DFT results

perovskite rubidium manganese fluoride, (001) biaxial strain, ε = +2%
functional: CHGNet 0.3.0 (machine-learned potential)
volume: 16.3 Å³ per atom

Hg2Zn6S7Se in P3m1, +2% biaxial strain in the (11-20) plane
functional: SevenNet-0 (machine-learned potential)
volume: 22.7 Å³ per atom

A15 Nb3Al in Pm-3n
functional: r2SCAN
volume: 17.4 Å³ per atom

rutile-type cobalt(II) fluoride
functional: PBEsol
remark: not the ground state
volume: 11.3 Å³ per atom
experiment: volume = 11.68 Å³/atom (diffraction)

Ta2SiGe in #25, +0.5% uniaxial deformation along [010]
functional: PBEsol
volume: 16.1 Å³ per atom

SiSn in #40
functional: LDA
volume: 25.8 Å³ per atom

TlAlPAs in #156
functional: PBEsol
volume: 24.9 Å³ per atom

CuHg3 in I4/mmm
functional: PBEsol
volume: 19.2 Å³ per atom

cubic CsGeI3 in Pm-3m
functional: PET-OMAD-S (machine-learned potential)
volume: 39.7 Å³ per atom
experiment: CsGeI3 (R3m): volume = 42.79 Å³/atom (293 K, diffraction)

Sc3GaN4 in #15
functional: r2SCAN
volume: 10.9 Å³ per atom

nickel oxide (NiO) in #131, +1% uniaxial deformation along [100]
functional: LDA
volume: 9.3 Å³ per atom
experiment: unstrained NiO (Fm-3m): volume = 9.12 Å³/atom (diffraction)

SnCO4 in #3
functional: PBEsol
volume: 10.6 Å³ per atom

GeZr3O8 in #115
functional: PBEsol
volume: 10.9 Å³ per atom
experiment: GeZr3O8 (I-42m): volume = 10.91 Å³/atom (diffraction)

SnSiO4 in #20, (001) biaxial strain, ε = -2%
functional: PBEsol
volume: 15.6 Å³ per atom

RbMgScN2 in #115
functional: PBE
volume: 20.5 Å³ per atom

CuAu-ordered Ga2SbAs
functional: r2SCAN+D3(BJ)
volume: 25.4 Å³ per atom

InGa2As3 in #156
functional: GFN1-xTB (tight binding)
volume: 24.5 Å³ per atom

Pt6Ge2Si in #189, +2% uniaxial deformation along [1-100]
functional: PBE
volume: 15.6 Å³ per atom

Sn3GeSi2N8 in Pm, +2% biaxial strain in the (100) plane
functional: MACE-MPA-0 (machine-learned potential)
volume: 14.2 Å³ per atom

Ru2Si in #62, (100) biaxial strain, ε = -1%
functional: r2SCAN
volume: 12.9 Å³ per atom

Ga4InP4As in #160
functional: GFN1-xTB (tight binding)
volume: 23.2 Å³ per atom

AlB7N8 in #44
functional: PBE+D3(BJ)
volume: 9.7 Å³ per atom

Sr8Sb4OH2 in #139
functional: vdW-DF
volume: 30.4 Å³ per atom

magnesium chromite (MgCr2O4) in #227, -1.6% uniaxial deformation along [111]
functional: PET-OMat-S (machine-learned potential)
remark: not the ground state
volume: 10.8 Å³ per atom
experiment: unstrained MgCr2O4 (Fd-3m): volume = 10.33 Å³/atom (diffraction)